Simulation summary

We ran r²SCAN on rhombohedral Cr₃SbS₆ (R3) and found that its maximum on-site magnetic moment is 2.89 μ_B, its magnetisation μ0M is 0.55 T, its magnitude of the spin polarisation P at the Fermi energy is 100 % and its min(E_non-FM) − EFM is 32 meV per magnetic atom.

When orthorhombic CaFeO₂Cl (Cmcm) is calculated with r²SCAN+U, the maximum on-site magnetic moment is 2.57 μ_B, the magnetisation μ0M is 0.00 T and the min(E_non-FM) − EFM is -29 meV per magnetic atom.

When rhombohedral CaLa₂CoO₆ (R3̄) is calculated with r²SCAN+U (remark: the magnetic order is undecided), the maximum on-site magnetic moment is 1.01 μ_B, the magnetisation μ0M is 0.09 T and the min(E_non-FM) − EFM is 0.0 meV per magnetic atom.

When orthorhombic CsCoO₂ (Ima2) is calculated with r²SCAN+U, the maximum on-site magnetic moment is 2.72 μ_B, the magnetisation μ0M is 0.00 T and the min(E_non-FM) − EFM is -317.2 meV per magnetic atom. In experiments on CsCoO2 (Cmce), the ordered moment is 2.628 μB (for Co, 300 K, neutron powder diffraction).